* Ba2MgP2 (space group Cmc21): LAK formation energy -1.1 eV/atom
* MgBeMnO<sub>4</sub> (space group Pnma, No. 62): r2SCAN+U (remark: the magnetic order is undecided) largest atomic moment 2.64 μB, magnetisation 0.55 T, lead of parallel spins over the best other order 0.6 meV per magnetic atom
* KCuZnAs4 (space group I-4m2): r2SCAN+rVV10 volume 23 Å³/atom
* YCuS<sub>2</sub> (space group P2<sub>1</sub>/c, No. 14): HSE06 calculated least direct gap 2.25 eV
* sodium trititanate (space group P2<sub>1</sub>/m, No. 11): r2SCAN magnetic moment 0.0 μB/atom
* Rb<sub>2</sub>KP (space group P6<sub>3</sub>/mmc, No. 194): HSE06 calculated least direct gap 0.73 eV, density 2.59 g/cm³
* VRu<sub>4</sub>Be<sub>3</sub> (space group Im-3m, No. 229): r2SCAN volume 11 Å³/atom
* ZnBeO<sub>2</sub> (space group Pna2<sub>1</sub>, No. 33): PBE magnetic moment 0.0 μB/atom
* silver copper sulfide (space group C2/m, No. 12): the learned potential PET-MAD, at its own relaxed structure and not DFT's volume by a learned potential 17.44 Å³ per atom, formation energy by a learned potential -0.118 eV per atom, energy above rivals by a learned potential 65 meV per atom [experimental value: AgCuS (Pmc21): volume 17.63 Å³/atom (120 K, diffraction)]
* Zn<sub>2</sub>Mn<sub>3</sub>CrO<sub>8</sub> (space group C2/m, No. 12): r2SCAN+rVV10 magnetic moment 0.5 μB/atom
* Ba<sub>5</sub>Mn<sub>2</sub>Te<sub>2</sub>F<sub>10</sub> (space group R-3m, No. 166): r2SCAN volume 23 Å³/atom
* ZnRhF6 (space group R-3): r2SCAN volume 12 Å³/atom
* chromium diboride (space group P6<sub>3</sub>/mmc, No. 194): r2SCAN largest atomic moment 0.45 μB, magnetisation 0.00 T, size of the spin polarisation at Fermi level 0.0 %, lead of parallel spins over the best other order -2 meV per magnetic atom [experimental value: CrB2 (P6/mmm): ordered moment 0.5 μB (for Cr, in a cycloidal order, by neutron scattering, on a very thin sample)]
* Te<sub>18</sub>Cl<sub>2</sub> (space group C2, No. 5): HSE06 calculated band gap 0.9 eV
* V3Al (space group Fm-3m): PBE largest atomic moment 1.32 μB, magnetisation 0.00 T, size of the spin polarisation at Fermi level 0.0 %, lead of parallel spins over the best other order -61 meV per magnetic atom
* MnNi<sub>2</sub>Be<sub>2</sub> (space group P4mm, No. 99): r2SCAN formation energy -0.3 eV/atom
* Ca<sub>2</sub>BeSi<sub>3</sub> (space group P6/mmm, No. 191): r2SCAN magnetic moment 0.0 μB/atom
* W<sub>2</sub>CrB<sub>6</sub> (space group P6/mmm, No. 191): r2SCAN volume 8 Å³/atom
* MgMnN<sub>2</sub> (space group Pnma, No. 62): r2SCAN magnetic moment 0.0 μB/atom
* Zr<sub>2</sub>SnO<sub>2</sub>Se<sub>4</sub> (space group R-3m, No. 166): r2SCAN+rVV10 density 5.78 g/cm³, cohesive energy 5.44 eV/atom
* Sc<sub>2</sub>NiSi<sub>2</sub> (space group Immm, No. 71): r2SCAN magnetic moment 0.1 μB/atom
* NaSbS2 (space group R-3m): r2SCAN volume 23 Å³/atom [experimental value: NaSbS2 (P-1): volume 23.95 Å³/atom (diffraction)]
* Cs<sub>3</sub>NiSiO<sub>5</sub> (space group P1, No. 1): r2SCAN+U magnetic moment 0.0 μB/atom
* CaHg<sub>2</sub> (space group I4/mmm, No. 139): r2SCAN density 9.78 g/cm³, energy above competing phases 27 meV/atom, cohesive energy 1.50 eV/atom, states at Fermi level 0.30 per eV per atom